First-principles data

hcp osmium, under an applied pressure of 3 GPa by r2SCAN meta-GGA => N(E) within ~0.2 eV of E$_{F}$ 0.549 states/eV per atom, Fermi velocity averaged over the Fermi surface 8.279 10⁵ m/s, Drude plasma energy ħω_p averaged over directions 8.676 eV, Drude ħω_p (ab-plane component) 8.146 eV, Drude plasma energy ħω_p along the c axis 9.649 eV, directionally averaged resistivity–mean free path product 5.555 10⁻¹⁶ Ω m²
V-Fe-Cd compound VFe$_{2}$Cd (Fm-3m) by DFT (PBEsol) (remark: doubtful) => N(E) within ~0.2 eV of E$_{F}$ 0.952 states/eV per atom, Fermi velocity averaged over the Fermi surface 1.835 10⁵ m/s, spin polarisation near the Fermi level -51.08 %, Voigt–Reuss–Hill shear modulus 52.19 GPa, Hill Young's modulus E$_{H}$ 141.8 GPa, elastic stiffness c11 207.7 GPa
rock-salt YS (Fm-3m), at 0.5 GPa by r2SCAN meta-GGA => N(E) within ~0.2 eV of E$_{F}$ 0.436 states/eV per atom, Fermi velocity averaged over the Fermi surface 9.073 10⁵ m/s
hcp elemental tin by PBE+D3(BJ) => N(E) within ~0.2 eV of E$_{F}$ 0.517 states/eV per atom, Drude plasma energy ħω_p averaged over directions 10.29 eV, Drude ħω_p (ab-plane component) 10.23 eV, Drude plasma energy ħω_p along the c axis 10.42 eV, directionally averaged resistivity–mean free path product 6.848 10⁻¹⁶ Ω m², bulk resistivity × MFP, basal plane 6.944 10⁻¹⁶ Ω m²
bcc elemental lithium, (111) biaxial strain, ε = -0.75% by r2SCAN meta-GGA => N(E) within ~0.2 eV of E$_{F}$ 0.437 states/eV per atom, Fermi velocity averaged over the Fermi surface 9.302 10⁵ m/s, Drude plasma energy ħω_p averaged over directions 6.984 eV, Drude ħω_p (ab-plane component) 7.002 eV, Drude plasma energy ħω_p along the c axis 6.947 eV, directionally averaged resistivity–mean free path product 9.602 10⁻¹⁶ Ω m²; vs expt.: unstrained Li (Im-3m): plasma energy 6.4 eV (by fitting optical data)
Au (Fm-3m), -1% biaxial strain in the (001) plane by DFT (PBE) => N(E) within ~0.2 eV of E$_{F}$ 0.284 states/eV per atom, Fermi velocity averaged over the Fermi surface 13.68 10⁵ m/s, Drude plasma energy ħω_p averaged over directions 8.852 eV, Drude ħω_p (ab-plane component) 8.851 eV, Drude plasma energy ħω_p along the c axis 8.853 eV, directionally averaged resistivity–mean free path product 8.703 10⁻¹⁶ Ω m²; vs expt.: unstrained Au (Fm-3m): plasma energy 9.03 eV, plasma energy 9.06 eV (Drude fit to measured dielectric function), plasma energy 8.9 eV (Drude fit with constant interband permittivity)
Y$_{2}$C (yttrium hypocarbide) (R-3m), (0001) biaxial strain, ε = -2% by r2SCAN meta-GGA => N(E) within ~0.2 eV of E$_{F}$ 0.752 states/eV per atom, Fermi velocity averaged over the Fermi surface 2.548 10⁵ m/s, Drude plasma energy ħω_p averaged over directions 2.611 eV, Drude ħω_p (ab-plane component) 2.967 eV, Drude plasma energy ħω_p along the c axis 1.686 eV, directionally averaged resistivity–mean free path product 19.47 10⁻¹⁶ Ω m²
NaCl-type hafnium(IV) carbide, (001) biaxial strain, ε = +1% by PBEsol+SOC => N(E) within ~0.2 eV of E$_{F}$ 0.136 states/eV per atom, strain energy E$_{s}$ 4.461 meV per atom, mean biaxial stress (tension positive) 5.791 GPa
B2 AgSc by DFT (PBEsol) => N(E) within ~0.2 eV of E$_{F}$ 0.844 states/eV per atom, Fermi velocity averaged over the Fermi surface 4.382 10⁵ m/s, Voigt–Reuss–Hill shear modulus 34.57 GPa, Hill Young's modulus E$_{H}$ 92.16 GPa, elastic stiffness c11 119.3 GPa, elastic stiffness c12 78.33 GPa
Ta-Ni compound Ta$_{3}$Ni (Pm-3m), lattice fixed to that of Mo$_{3}$Ni by DFT (PBE) => N(E) within ~0.2 eV of E$_{F}$ 1.082 states/eV per atom, Fermi velocity averaged over the Fermi surface 4.007 10⁵ m/s, maximum local spin moment 0.000 Bohr magnetons
CsCl-type InLa (Pm-3m) by DFT (PBEsol) => N(E) within ~0.2 eV of E$_{F}$ 0.585 states/eV per atom, Fermi velocity averaged over the Fermi surface 3.321 10⁵ m/s, Voigt–Reuss–Hill shear modulus 22.08 GPa, Hill Young's modulus E$_{H}$ 58.36 GPa, elastic stiffness c11 65.75 GPa, elastic stiffness c12 48.79 GPa
diamond-cubic germanium, (001) in-plane biaxial strain of +1.5%, no out-of-plane cell relaxation by LAK (remark: doubtful) => N(E) within ~0.2 eV of E$_{F}$ 0.004 states/eV per atom
AlB2-type tantalum diboride, under an applied pressure of 4 GPa by DFT (PBEsol) => N(E) within ~0.2 eV of E$_{F}$ 0.316 states/eV per atom, Fermi velocity averaged over the Fermi surface 9.031 10⁵ m/s, Drude plasma energy ħω_p averaged over directions 9.339 eV, Drude ħω_p (ab-plane component) 9.213 eV, Drude plasma energy ħω_p along the c axis 9.586 eV, directionally averaged resistivity–mean free path product 5.605 10⁻¹⁶ Ω m²
gamma-molybdenum monocarbide, under an applied pressure of 5 GPa by DFT (PBE) => N(E) within ~0.2 eV of E$_{F}$ 0.209 states/eV per atom, Fermi velocity averaged over the Fermi surface 5.660 10⁵ m/s
TaN (tantalum(III) nitride) (P6$_{3}$/mmc) by vdW-DF => N(E) within ~0.2 eV of E$_{F}$ 0.167 states/eV per atom, Fermi velocity averaged over the Fermi surface 3.657 10⁵ m/s
calcium tin antimonide (CaSn$_{2}$Sb$_{2}$) (P-3m1), lattice fixed to that of CaZn$_{2}$Sb$_{2}$ by DFT (PBE) => N(E) within ~0.2 eV of E$_{F}$ 0.487 states/eV per atom